Simulation summary

We ran PBEsol on monoclinic Al6PAs5 (Pm, monoclinic) and found that its harmonic average of the effective mass of holes over crystal directions is 0.249 mₑ. We ran r2SCAN on the (11-20) surface of InGa3As2Sb2 (P3m1) (10.7 Å film) and found that its electron affinity is 4.01 eV. When a neutral missing O atom (V_{O}) (site 1 of 4) in monoclinic HfTiO4 (P21, monoclinic) (relative to the pure elements, supercell of 24 atoms) is calculated with PBEsol, the defect formation enthalpy ΔHf is 5.74 eV. We ran RPBE on a sheet of 1T-SnSe2 (P-3m1, trigonal) (N = 2 layers) and found that its theoretical smallest direct gap is 1.008 eV. When bulk SnSe2 (CdI2 type (C6), P-3m1) is measured, the smallest direct gap is 1.62 eV (direct transition, optical absorption). We ran PBE on Sc incorporated on the Zr sublattice (Sc_{Zr}) in C15 ZrW2 (with 12.5% scandium) and found that its DOS within ~0.4 eV of EF is 0.544 states/eV per atom. We ran PBE on Cu incorporated on the Ge sublattice (Cu_{Ge}) in tetragonal NaAlGe (P4/nmm, tetragonal) (sublattice concentration 1/8) and found that its ΔE_sub is 0.83 eV. When orthorhombic ScNbO4 (Cmc21, orthorhombic) is calculated with PBE, the theoretical bandgap is 2.95 eV. In experiments on ScNbO4 (monoclinic wolframite-type, P2/c), the band gap is 4.8 eV (powder, UV-vis diffuse reflectance). When hexagonal HCdOCl(11-20) (P63mc, hexagonal) (7.3 Å slab) is calculated with r2SCAN, the electron affinity is 3.84 eV. When hexagonal WN(10-10) (P63mc, hexagonal) (10.0 Å slab) is calculated with PBE, the workfunction is 4.96 eV. Experimentally, WN (phase not stated) has a work function of 5 eV (capacitor top electrode material). When monoclinic HfSTe (P21/m, monoclinic) is calculated with rev-vdW-DF2, the DOS within ~0.4 eV of EF is 0.152 states/eV per atom. We ran optB88-vdW on RuCoSi2 (P21) and found that its magnetization M is 0.16 Bohr magnetons per atom. We ran PBE on trigonal Ga5AlN6(10-10) (P31m, trigonal) (9.6 Å slab) and found that its electron affinity is 3.99 eV.